Computed values

| Compound | Space group | experimental value | Functional | Result |
|---|---|---|---|---|
| BaAg2In | R-3m | - | DFT (r2SCAN) | states at the Fermi level per eV per atom of its element (Ba 5d) 0.56; states at the Fermi level per eV per atom of its element (Ag 4d) 0.060; states at the Fermi level per eV per atom of its element (In 5s) 0.045; states at the Fermi level per eV per atom of its element (In 5p) 0.97 |
| Sr2Cu3O2Se2 | I4/mmm | - | hybrid DFT (HSE06) | calculated least direct gap 1.43 eV |
| Y5Ru2 | C2/c | formation enthalpy = -191.1 kJ/mol (powder, direct synthesis calorimetry at 1473 K) | DFT (r2SCAN) | formation energy -0.32 eV/atom |
| Sc(NH3)2Br3 | P-1 | - | r2SCAN + SOC | valence spin splitting 0.00 meV; valence spin splitting coefficient α 0.00 eV Å; conduction spin splitting 0.00 meV; conduction spin splitting coefficient α 0.00 eV Å |
| Mn2NiCuSb2 | R3m | - | DFT (r2SCAN) | colour CIELAB (L*) 71; colour CIELAB (a*) -1; colour CIELAB (b*) -9; colour CIELAB (C*) 10 |
| Sc2ZrNi4Si4 | Immm | - | DFT (r2SCAN) | states at the Fermi level 0.52 per eV per atom |
| Cs2KLaCl6 | P2_1/c | - | r2SCAN + SOC | valence spin splitting 0.00 meV; valence spin splitting coefficient α 0.00 eV Å; conduction spin splitting 0.00 meV; conduction spin splitting coefficient α 0.00 eV Å |
| NaAg2CuCl6 | P1 | - | r2SCAN+U | mean Bader charge (Na) 0.89 e; mean Bader charge (Ag) 0.75 e; mean Bader charge (Cu) 1.02 e; mean Bader charge (Cl) -0.57 e |